Calculated properties

1. beta-Cr2N in P-31m: DFT (PBEsol) density of states within about 0.2 eV of the Fermi energy 1.009 states/eV per atom
2. In2N in #141: DFT (PBEsol) density of states within about 0.2 eV of the Fermi energy 0.506 states/eV per atom
3. NbFePtPd in #119: PET-OMat-S (machine-learned potential) shear modulus (VRH average) 71.89 GPa, Hill-averaged Young's modulus 190.9 GPa, elastic stiffness c11 248.9 GPa, elastic stiffness c12 176.4 GPa, elastic stiffness c13 151.0 GPa, elastic stiffness c33 217.7 GPa
4. CrVO4-type InPO4 in Cmcm: DFT (r2SCAN) crystallographic density Dx 4.776 g/cm^3, mean nearest-neighbour distance 1.626 Å, unit-cell parameter a 5.334 Å, b 8.029 Å, c lattice constant 6.813 Å, mean distance between the phosphorus site and the 4 closest atoms 1.541 Å [experimental value: density 4.9 g/cm³ (orthorhombic, 298 K), a = 5.321, b = 8.01, c = 6.795 Å (powder, X-ray diffraction, on the paper's own axes)]
5. BaSF in #12: DFT-LDA ΔEf -2.85 eV per atom
6. SnBr2 in #12, under an applied pressure of 6 GPa: r²SCAN+rVV10 lowest zone-centre optic mode frequency (negative when imaginary) 38.42 cm⁻¹
7. Cu2Al2SeSTe2 in #5, -1.5% uniaxial deformation along [010]: DFT (PBEsol) atomic volume 22.9 Å³ per atom
8. TiSnPtTe6 in #156: optB88-vdW atomic volume 28.9 Å³ per atom
9. cubic Laves phase NbCr2, (001) biaxial strain, ε = +0.5%: DFT (PBEsol) atomic volume 13.6 Å³ per atom [experimental value: unstrained NbCr2 (Fd-3m): volume 14.13 Å³/atom (diffraction)]
10. LiAlTe2 in I-42d: DFT (r2SCAN) atomic volume 30.2 Å³ per atom
11. Pb2Si3 in R-3m: DFT (PBEsol) ΔEf 0.40 eV per atom
12. Ta5Pd in #123: DFT (r2SCAN) calculated band-gap energy 0.00 eV
13. Fe2CoPb in F-43m: BEEF-vdW density of states within about 0.2 eV of the Fermi energy 0.888 states/eV per atom, ⟨vF⟩ 2.902 10⁵ m/s, near-EF spin polarization -49.32 %, shear modulus (VRH average) 38.13 GPa, Hill-averaged Young's modulus 103.3 GPa, elastic stiffness c11 141.5 GPa
14. CdHgZn2Se4 in #111, lattice parameters set to CdHgZn2S4 values: SOGGA lowest zone-centre optic mode frequency (negative when imaginary) -32.29 cm⁻¹
15. Sr2ZnAgP2 in #187: DFT (PBEsol) (remark: without LO-TO splitting) highest Γ-point phonon frequency 311 cm⁻¹
16. YGa3N4 in #160: DFT (r2SCAN) (remark: without LO-TO splitting) highest Γ-point phonon frequency 739 cm⁻¹
17. AgNiP in F-43m, on the lattice of CuNiP: DFT (r2SCAN) magnetic moment 0.00 μB/atom
18. Fe2Pt3Ni in C2/m: DFT (r2SCAN) density of states within about 0.2 eV of the Fermi energy 0.563 states/eV per atom, near-EF spin polarization -54.92 %, largest on-site spin moment 3.436 μB
19. K3Sc3Se2STe3 in #8, +0.8% uniaxial deformation along [100]: DFT (r2SCAN) atomic volume 28.7 Å³ per atom
20. Li2CdSiSe3Te in #8: hybrid DFT (HSE06) ΔEf -0.86 eV per atom
21. Cu2In in #160: r²SCAN+D3(BJ)-ATM (remark: doubtful) density of states within about 0.2 eV of the Fermi energy 0.320 states/eV per atom, ⟨vF⟩ 9.076 10⁵ m/s
22. Ge3Si in #156, (0001) biaxial strain, ε = +2%: DFT (PBEsol) ΔE vs. the undeformed cell 9.650 meV atom⁻¹, mean in-plane normal stress in the tension-positive convention 3.326 GPa
23. Cs4AuCuAs2 in #12, [100] axis strained by +1.5%, remaining dimensions unchanged: DFT (PBEsol) lowest zone-centre optic mode frequency (negative when imaginary) 34.11 cm⁻¹
24. RhSn2 in #225: SevenNet-0 (machine-learned potential) bulk modulus B0 85 GPa